First-principles data

| crystal | space group | case | method | result | observed |
|---|---|---|---|---|---|
| half-Heusler TiPdGe | - | - | r²SCAN | density ρ 7.28 g/cm^3; atomization energy per atom 4.89 eV atom⁻¹ | - |
| rhombohedral Cl1 Ge1 S3(0001) slab | R32 | - | r²SCAN+D4 | γ_surf 0.07 J/m2 | - |
| GaAs–AlAs alloy (45% AlAs) doped with Mg to 10^18.6 cm⁻³, grown at 700 °C, anion share 1 and a hydrogen partial pressure of 10^−1 bar, with a post-growth anneal at 450 °C | - | - | VASP (PBEsol) | common logarithm of the number of holes per cubic centimeter 18.49; acceptor level measured from the valence-band edge 0.0371 eV; log10 of the compensating charge concentration in cm⁻³ 16.08; supersaturation Δμ -0.241 eV | - |
| cubic Ca3Pd13 intermetallic | Im-3m | - | r²SCAN | atomic volume 16.5 A^3/atom | - |
| alpha-BiB3O6 | C2 | - | r²SCAN | energy gain upon hole self-trapping 0.51 eV; STH level depth 2.04 eV | - |
| vacancy-ordered double perovskite Cs2TeI6 | - | - | r²SCAN+rVV10 | magnetic moment per atom 0.00 μB/atom | - |
| orthorhombic C1 Ga1 Li1 O4 | Pnma | - | GGA-PBEsol | magnetic moment per atom 0.00 μB/atom | - |
| Li5AlO4 | Pmmn | - | HSE | calculated bandgap energy 6.75 eV | - |
| tetragonal F1 N1 Zr1 | P4/nmm | - | HSE06+D3 | atomic volume 13.3 A^3/atom | - |
| tetragonal La3Nb2N6 (lanthanum niobium nitride) | I4/mmm | - | DFT-LDA | magnetic moment per atom 0.00 μB/atom | - |
| tetragonal MgZnO2 (magnesium zinc oxide) | I4_1/amd | - | HSE | calculated bandgap energy 3.77 eV | Mg0.5Zn0.5O (alloy): band gap 4.5 eV (film) |
| Te3I | R-3m | - | r²SCAN+rVV10 | ΔHf 0.09 eV atom⁻¹ | - |
| tetragonal EuNi2Si2 (europium nickel silicide) | I4/mmm | - | r²SCAN | density ρ 6.95 g/cm^3; signed distance to the hull of all other phases (positive above) -27 meV atom⁻¹; atomization energy per atom 4.85 eV atom⁻¹; DOS at EF 0.87 per eV per atom | - |
| K2Sn2O3 | I213 | - | r²SCAN | atomic volume 20.9 A^3/atom | K2Sn2O3 (R-3m): volume 21.28 Å³/atom (diffraction) |
| rhombohedral Rb3 Sb1 Te4 | R3c | - | r²SCAN+rVV10 | ΔHf -0.81 eV atom⁻¹ | - |
| ThSnBr6 | P-6 | - | r²SCAN+rVV10 | magnetic moment per atom 0.00 μB/atom | - |
| Pt/Ir/Pd(111) surface strained by −2% | - | - | Our DFT code (PBE) | lowest energy of exchange with the subsurface layer 0.22 eV; ORR overpotential η_ORR 0.669 V; hydrogen overpotential 0.26 V; dissolution potential U_diss 1.35 V | - |
| cubic Be4 N12 P6 Te1(100) slab | I-43m | - | r²SCAN | γ_surf 2.60 J/m2 | - |
| Si-polar (111) surface of zinc-blende SiC at −3% applied strain with CN at two-thirds of the sites and antimony at the rest | - | - | Our DFT code (LDA) | grafting energy (ΔE_graft) 0.510 eV per site; surface ionization potential 9.04 eV; E_vac − E_CBM 7.96 eV | - |
| GaAs (thickness 0.95 um, dopant conc. 1E+15 cm-3) | - | - | VASP (mBJ) | V_(BR) 31.8 V; electron drift velocity at the breakdown field 0.499 10⁷ cm/s | - |
| orthorhombic CaCuAl2 intermetallic | Cmcm | (010) slab | RPBE | non-dissociative N2 adsorption energy with the RPBE functional -0.20 eV | - |
| Ge: germanium with 1 F and 1 Ge added, in charge state +1, structure 341dff | - | - | Our DFT code (PBEsol) | energy relative to the initial configuration -1.29 eV | - |
| monoclinic Ba2ThC6 (barium thorium carbide) | P2_1/c | - | r²SCAN+rVV10 | atomic volume 19.8 A^3/atom | - |
| orthorhombic Nb3NiSi3 (niobium nickel silicide) | Immm | helium interstitial defect (He(i)) | r²SCAN | binding energy for single-He insertion -2.37 eV; excess volume of the cell with one added He atom over the pristine cell 4.2 Å3; change in total magnetic moment of the cell on adding one He atom 0.00 μB | - |